Simulation summary

We ran r²SCAN on HfO$_{8}$TiZr$_{2}$ (space group I$\bar{4}$2m) (under uniaxial strain of +1.5% in the [001] direction, other dimensions fixed) and found that its calculated energy band gap is 3.85 eV.
When KLaO$_{6}$Ti$_{2}$ (space group Amm2) is calculated with GGA-PBEsol, the volume per atom is 11.8 Å^3/atom.
When CsSnClBr2 (space group P4/mmm) is calculated with GGA-PBE, the bulk modulus is 21 GPa.
In the lab, WN (P-6m2) shows a volume of 10.23 Å³/atom (diffraction). When tungsten mononitride (WN) (space group P6$_{3}$/mmc) is calculated with GGA-PBE, the volume per atom is 10.2 Å^3/atom.
We ran GGA-PBE on S$_{5}$SnW (space group C2) (+3% shear deformation between [010] and [100]) (remark: doubtful: the cells may differ in a second way, such as a distortion that only some of them made, so their differences needn't come from the stated change) and found that its m$_{e}$* is 0.62 m0.
When In$_{2}$N$_{3}$Y (space group P$\bar{3}$m1) is calculated with HSEsol, the calculated energy band gap is 1.68 eV.
In experiments on CuInSe2 (chalcopyrite, I-42d) at ambient pressure, the density is 5.65 g/cm³. When copper indium diselenide (CuInSe$_{2}$) (space group P$\bar{4}$m2) (1.5 GPa) is calculated with GGA-PBEsol, the a-axis lattice constant is 4.072 Å, the cell length c is 5.696 Å, the theoretical density is 5.914 g/cc, the average nearest-neighbor distance ⟨d$_{NN}$⟩ is 2.434 Å, the shortest In–X distance (X in the first shell) is 2.600 Å and the longest In–X distance (X = first-shell neighbor) is 2.600 Å.
When Al$_{3}$InN$_{4}$ (space group Cm) (under uniaxial strain of +1.5% in the [010] direction, other dimensions fixed) is calculated with GGA-PBEsol, the m$_{e}$* is 0.23 m0.
When S$_{5}$Te$_{3}$W$_{4}$ (space group Pm) is calculated with LDA (remark: doubtful: it includes the strain energy of another functional's geometry), the E$_{form}$ is -0.63 eV atom⁻¹.
When InGa4Sb5 (space group I-4) is calculated with r²SCAN, the E$_{form}$ is -0.24 eV atom⁻¹.
When a nanosheet of niobium disulfide (NbS$_{2}$) is calculated with GGA-PBEsol, the a-axis lattice constant is 3.323 Å, the average nearest-neighbor distance ⟨d$_{NN}$⟩ is 2.461 Å, the height difference Δz between the highest and lowest atoms is 3.083 Å, the shortest Nb–X distance (X in the first shell) is 2.461 Å and the longest Nb–X distance (X = first-shell neighbor) is 2.461 Å.
When InBSb2 (space group P3m1) is calculated with PET-OMat-S (machine-learned potential), the volume per atom is 25.8 Å^3/atom.
When Be4SeS3 (space group P-43m) is calculated with r²SCAN, the volume per atom is 15.1 Å^3/atom.
Experiment gives LiNbO3 (R3c) a volume of 10.62 Å³/atom (293 K, diffraction). When lithium niobate (LiNbO$_{3}$) (space group Pm$\bar{3}$m) is calculated with AM05, the volume per atom is 12.2 Å^3/atom.
When Mg2CdZn2O5 (space group R3m) (+1.5% uniaxial strain along [0001]) is calculated with mBJ, the m$_{e}$* is 0.53 m0.
When GeO$_{6}$Si$_{2}$ (space group C222) (under uniaxial strain of +1% in the [001] direction, other dimensions fixed) is calculated with GGA-PBE, the E$_{strain}$ is 0.681 meV atom⁻¹ and the uniaxial stress (tension positive) is 1.622 GPa.